Simulation summary

Crystal & Symmetry & Case & Method & Remark & Result & experiment \\
\hline
ordered GaSe₀.₅S₀.₅ & - & free-standing 2D crystal, 180°-twisted bilayer, S-on-Ga stacking & PBE+D3(BJ) & doubtful & ionization energy 5.47 eV & - \\
ordered Sn₀.₂₅Ge₀.₇₅Te₀.₅Se₀.₅ & R3m, no. 160 & 2/2 SL & GGA-PBEsol & - & density 6.185 g/cm³; mean distance to the nearest neighbour 2.803 Å; lattice constant a 4.111 Å; lattice constant c 41.27 Å; mean distance from Te to its 6 nearest neighbours 3.003 Å; mean distance from Se to its 6 nearest neighbours 2.874 Å & - \\
SnZnTe2 & - & sheet, two layers, parallel, Te over a hollow & PBEsol+D3 & - & theoretical smallest direct gap 0.790 eV & - \\
Ba2Sr2TeSe3 & P4/mmm & 1 + 1 superlattice & PET-OMat-S (machine-learned potential) & - & formation energy -1.94 eV/atom & - \\
Lu-Au-Sn compound LuAuSn & P6₃mc, no. 186 & - & r²SCAN & - & theoretical band gap 0.00 eV & - \\
W-Re-Mo compound W₆ReMo & P2/m, no. 10 & 2/2 SL & PW91 & - & volume 16.0 Å³/atom & - \\
PdPtTe₂Se₂ & P2, no. 3 & 2/2 SL & GGA-PBE & - & density of states within about 0.4 eV of the Fermi level 0.396 states/eV per atom & - \\
CeHfO₄ (cerium hafnium oxide) & P4/nmm, no. 129 & 2/2 SL & MACE-MPA-0+D3(BJ) (machine-learned potential) & - & formation energy -3.66 eV/atom & - \\
MoWS3Se & P3m1 & 1 + 1 superlattice & DFT-LDA & - & volume 17.6 Å³/atom & - \\
Bi₂S₃ (bismuth sulfide) & - & free-standing 2D crystal, 2L, θ = 0°, S aligned over a deeper S atom & HSE06@PBE & - & theoretical band gap 1.42 eV & - \\
Bi₂Se₂Te & - & free-standing 2D crystal, bilayer, parallel stacking, Se over Se & PBE+D3(BJ) & - & electron affinity 4.72 eV & - \\
cubic SrCl₂ & - & - & DFT-LDA & - & shear modulus (Hill average) 15.53 GPa; Young's modulus (Hill average) 41.75 GPa; elastic constant C11 80.05 GPa; elastic constant C12 26.88 GPa; elastic constant C44 10.67 GPa; Poisson's ratio (Hill average) 0.344 & shear modulus 16.1 GPa (fluorite), C11 70.2 GPa (195 K, ultrasonic pulse echo), C12 17.3 GPa (195 K, ultrasonic pulse echo), C44 9.45 GPa (fluorite, single crystal, 300 K, ultrasonic), Poisson's ratio 0.327 (fluorite, single crystal, 298 K, isotropic Hill average from single-crystal elastic constants, Brillouin scattering) \\